Computed values

Crystal  Symmetry  System  Method  Remark  Mean atomic volume [Å^3/atom]  measured
La2Rh2PdGa3  Amm2  -  PET-MAD-S 1.6 (machine-learned potential)  -  20  -
CS2  Pnma  at 2 GPa  PBEsol+D3(BJ)  -  20  -
HgZrF6  P-31c  -  DFT-PBEsol  -  17  -
Sc4BSb2  I4/mmm  (100)-plane biaxial strain: -3%  DFT-PBEsol  -  20  -
CuZnGa2  Cmcm  (010)-plane biaxial strain: -1%  HSE12+SOC  -  16  -
Zr2CoNi3Ge3  Amm2  +1% biaxial strain in the (001) plane  DFT-HSE06  -  14  -
Ni3Pt4Cu  P4/mmm  at p = 5 GPa  DFT-HSE06  doubtful  13  -
delta-tungsten carbide  -  (11-20)-plane biaxial strain: +1.5%  DFT-HSE06  -  11  unstrained WC (P-6m2): volume 10.38 Å³/atom (diffraction)
CrV2CN2  I4/mmm  -  DFT-r2SCAN  not the ground state; doubtful  9  -
YInCl6  C2/c  -  vdW-DF-cx  -  28  -
lithium barium orthosilicate (Li2BaSiO4)  I-42m  (100)-plane biaxial strain: -2%  DFT-r2SCAN  -  12  unstrained Li2BaSiO4 (P63cm): volume 12.55 Å³/atom (298 K, diffraction)
In3As2Sb  Immm  -  HISS  -  24  -
ordered W0.5Mo0.5CrC  Pm  -  DFT-r2SCAN  -  11  -
W3Pb  Pm-3n  (111)-plane biaxial strain: +0.5%  PET-OMat-S (machine-learned potential)  -  18  -
Lu4ScGa5  P4/mmm  -  DFT-r2SCAN  -  20  -
PdCu3Au  Cm  at p = 12 GPa  EAM (force field)  -  12  -
V2GaC MAX phase  -  -  AM05  -  12  -
Ti4RuFe3  I4/mmm  -2.25% biaxial strain in the (001) plane  SevenNet-l3i5 (machine-learned potential)  -  13  -
MgTiAg4  Cmmm  under uniaxial strain of -1.5% in the [100] direction  DFT-HSE06  -  17  -
Sr2ZrBiO6  P21/c  under uniaxial strain of -0.75% in the [010] direction  DFT-r2SCAN  -  15  -
CoNi4Cu3  P2/m  (001)-plane biaxial strain: +2%  DFT-HSE06  doubtful  12  -
LiSbS2  Pnma  at p = 3 GPa  DFT-HSE06  -  20  -
Ba2YFe3O8  P4/mmm  -  DFT-r2SCAN  -  13  -
Sc5Bi4Te  I4/mmm  -  DFT-PBEsol  -  26  -